Calculated properties

Compound; Space group; System; Theory; Remark; Result; expt.
Si3O4NF; Cm; -; hybrid DFT (HSE06); -; theoretical smallest valence-to-conduction band separation at the same k-point 7.04 eV; -
triclinic CaTaVO6; No. 1; -; r2SCAN+rVV10; without LO-TO splitting; ω_max(Γ) 904 cm⁻¹; -
orthorhombic BaRhIn2; No. 63; -; DFT (r2SCAN); -; "density ρ 7.45 g/cm³; ΔE vs. competing phases -13 meV atom⁻¹; E_coh 3.66 eV atom⁻¹; electronic DOS g(E_F) 0.45 per eV per atom"; -
hexagonal ScBeC; No. 194; -; DFT-PBEsol; -; "phonon-limited electrical resistivity at 300 K in the lowest-resistivity direction 11.97 micro-ohm cm; maximum-to-minimum directional resistivity ratio 1.10; phonon-limited electrical resistivity at 77 K from the Ziman formula 0.50 micro-ohm cm; phonon-limited temperature coefficient of resistivity α (300 K) 0.50 % per K; Drude transport lifetime τ_tr at T = 300 K 16.2 fs; ħω_p (PBEsol) 4.95 eV"; -
TlCuThTe3; Cmcm; -; DFT-PBEsol; -; ε(0) 23; -
YNbGeH; I4/mmm; -; DFT-PBEsol; -; "phonon-limited electrical resistivity at 300 K in the lowest-resistivity direction 13.61 micro-ohm cm; maximum-to-minimum directional resistivity ratio 4.62; phonon-limited electrical resistivity at 77 K from the Ziman formula 2.41 micro-ohm cm; phonon-limited temperature coefficient of resistivity α (300 K) 0.38 % per K; Drude transport lifetime τ_tr at T = 300 K 14.6 fs; ħω_p (PBEsol) 4.27 eV"; -
Li2HgSiTe4; I-42m; -; DFT (r2SCAN); -; V/N 31 A^3/atom; -
trigonal Ca2YbI6; No. 162; temperature: 300; Boltzmann equation in PET-OMat, on a structure that the potential relaxed and DFT didn't; -; "mean lattice thermal conductivity κ_L at 300 K (BTE, machine learning potential) 0.86 W/(m K); κ_L along the highest-κ_L direction (BTE, MLIP, 300 K) 0.87 W/(m K); κ_L along the lowest-κ direction at 300 K (MLIP, BTE) 0.85 W/(m K); κ_L,max/κ_L,min at 300 K (MLIP, BTE) 1.03; average isotopically pure lattice thermal conductivity at 300 K (BTE, machine-learning potential) 0.86 W/(m K); average fractional linewidth Γ/ω at T = 300 K from the phonon BTE with an ML potential 2.9 %"; -
monoclinic Ba4N2Te; No. 10; -; r2SCAN+rVV10; -; V/N 33 A^3/atom; -
rhombohedral BiCl3; No. 167; -; r2SCAN+D4; -; V/N 29 A^3/atom; BiCl3 (Pna21): volume = 27.58 Å³/atom (diffraction)
cubic NaMg2Au; No. 225; -; DFT (r2SCAN); -; "width of the transparency window above the lowest plasmon 0.00 eV; energy width of the hyperbolic regime 0.00 eV; C*_ab 42; lightness index L* 76; colour coordinate a* 41; CIE b* -10"; -
Ag2CdTeI2; Imm2; carriers: electrons; a calculation of masses (PBEsol's bands fitted to HSE06's, with spin-orbit coupling); -; "smallest principal electron effective mass (HSE06) 0.17 m0; effective mass m* of electrons along the axis of largest mass from the HSE06 hybrid functional 0.19 m0; n-type DOS effective mass m_d* at the HSE06 level 0.17 m0; assured m*_DOS,e (HSE06) 0.17 m0; n-type Fermi surface complexity factor N_v*K* from HSE06 0.9; assured HSE06 conduction-band complexity factor 0.9"; -